When orthorhombic Ag2Ni2Si2O7 (space group Ama2) is calculated with DFT-r2SCAN, the net magnetization is 0.3 μ_B/atom.
When orthorhombic NaNiVO4 (space group Cmcm) is calculated with rev-vdW-DF2, the net magnetization is 0.3 μ_B/atom.
When CrTiCN (space group Pmmm) (+4.5% shear strain between [010] and [001]) is calculated with DFT-PBEsol, the net magnetization is 0.0 μ_B/atom.
When rhombohedral Ag3Co3Sn2 (space group R3m) (alternating spin-up and spin-down (10-10) planes) is calculated with DFT-PBE, the net magnetization is 0.0 μ_B/atom.
Measurements on LiFePO4 (Pnma) find a saturation moment per atom of 0.6286 μB (orthorhombic olivine, single crystal, in a saturating field, 5 K, pulsed-field magnetization). When orthorhombic lithium ferrophosphate (space group Pnma) is calculated with LAK, the net magnetization is 0.6 μ_B/atom.
When tetragonal TiVFe2 (space group P4/mmm) (uniaxial strain ε = +1.2% along [001]) is calculated with DFT-PBEsol, the net magnetization is 0.2 μ_B/atom.
When tetragonal Co2GeSi (space group P4/mmm) is calculated with DFT (LDA), the net magnetization is 0.2 μ_B/atom.
We ran DFT-PBE on CoZnTe2 (space group P3m1) (+1.5% biaxial strain in the (11-20) plane, other dimensions held) and found that its net magnetization is 0.5 μ_B/atom.
We ran DFT (LDA) on orthorhombic Hf3VCN3 (space group Amm2) (FM) and found that its net magnetization is 0.0 μ_B/atom.
When orthorhombic KNiZrF7 (space group Cmcm) is calculated with PBE+U, the net magnetization is 0.2 μ_B/atom.
We ran vdW-DF-C09 on rhombohedral PbTi2ZrO6 (space group R32) and found that its net magnetization is 0.1 μ_B/atom.
When rhombohedral MgLa2VO6 (space group R-3) is calculated with DFT-r2SCAN, the net magnetization is 0.1 μ_B/atom.
We ran DFT-PBEsol on calcite-type chromium orthoborate and found that its net magnetization is 0.6 μ_B/atom.
When orthorhombic FeCdIn8 (space group C222) is calculated with DFT-PBE, the net magnetization is 0.2 μ_B/atom.
When LiMnO2 (space group P-1) (-4.5% biaxial strain in the (001) plane) is calculated with DFT-HSE06, the net magnetization is 0.0 μ_B/atom.
When cubic WCo2Al (space group Fm-3m) (alternating spin-up and spin-down (111) planes) is calculated with SCAN, the net magnetization is 0.0 μ_B/atom.
When orthorhombic manganese disulphide (space group Pnma) (+1.6% equibiaxial strain in (001), other strain components zero) is calculated with DFT-PBEsol, the net magnetization is 0.0 μ_B/atom.
When tetragonal FeCo3 (space group P4/mmm) is calculated with DFT-PBEsol, the net magnetization is 1.9 μ_B/atom.
When CrCuSeTe (space group P3m1) is calculated with PW91, the net magnetization is 0.8 μ_B/atom.
We ran DFT (LDA) on tetragonal Fe4RhCo3 (space group P4/mmm) (-3.6% equibiaxial strain in (001), other strain components zero) and found that its net magnetization is 2.0 μ_B/atom.
We ran DFT-PBEsol on tetragonal LaMnGa2 (space group P4/mmm) ((001) plane strained biaxially by +2.4%) and found that its net magnetization is 0.8 μ_B/atom.
When tetragonal Sr2FeVO6 (space group P4/mmm) is calculated with DFT-PBE, the net magnetization is 0.3 μ_B/atom.
When Co5SbO12 (space group C2/m) is calculated with DFT (LDA), the net magnetization is 0.2 μ_B/atom.
We ran DFT-PBE on orthorhombic FePtPdNi (space group Cmmm) and found that its net magnetization is 1.1 μ_B/atom.
When NiAs-type manganese monoselenide ((0001) plane strained biaxially by +3%) is calculated with PBE+U, the net magnetization is 0.0 μ_B/atom.
When rhombohedral sodium thiochromite (space group R-3m) (using the NaCrSe2 cell parameters) is calculated with DFT-PBE, the net magnetization is 0.8 μ_B/atom.
When triclinic Re2O4Cl5 (space group P1) is calculated with HSE06@PBE, the net magnetization is 0.1 μ_B/atom.
We ran r2SCAN+rVV10 on hexagonal SrVS3 (space group P63/mmc) and found that its net magnetization is 0.2 μ_B/atom.
We ran DFT-PBEsol on trigonal CoZnOS (space group P3m1) (+2.4% equibiaxial strain in (0001), other strain components zero) and found that its net magnetization is 0.7 μ_B/atom.
We ran DFT-HSE06 on rhombohedral LaBiFe2O6 (space group R3) and found that its net magnetization is 0.0 μ_B/atom.
Experiment gives unstrained Mn3SnN (perovskite, Pm-3m) a saturation moment per atom of 0.396 μB (ferromagnetic, per Mn atom). When Mn3SnN (space group R-3m) (+1% biaxial strain in the (0001) plane) is calculated with DFT-PBE, the net magnetization is 0.0 μ_B/atom.
We ran DFT-PBE on monoclinic Cd2MnZnSe4 (space group Cm) and found that its net magnetization is 0.6 μ_B/atom.